Calculated properties

skippenite (Bi<sub>2</sub>Se<sub>2</sub>Te) / PBE+D3(BJ) / V/N: 30 Å^3/atom [expt.: volume 29.43 Å³/atom (diffraction)]
Cd<sub>2</sub>SeS (P-4m2, no. 115) / PET-OMAD-S+D3(BJ) (machine-learned potential) / V/N: 26 Å^3/atom
V<sub>2</sub>AlC MAX phase / PET-OMat-S (machine-learned potential) / V/N: 12 Å^3/atom
MgAl<sub>5</sub> (P2/m, no. 10) / PBE / V/N: 17 Å^3/atom
tetragonal BaTiO3 (P4mm) / SevenNet-0+D3(BJ) (machine-learned potential) / V/N: 13 Å^3/atom [expt.: volume 12.81 Å³/atom (298 K, diffraction)]
MgZnBi<sub>4</sub>O<sub>12</sub> (Pm, no. 6) / MACE-MPA-0 (machine-learned potential) / V/N: 14 Å^3/atom
Mg2AlInP2O10 (P21) / r2SCAN / V/N: 13 Å^3/atom
Ga<sub>2</sub>PSb (C2, no. 5) / PET-OMAD-S (machine-learned potential) / V/N: 24 Å^3/atom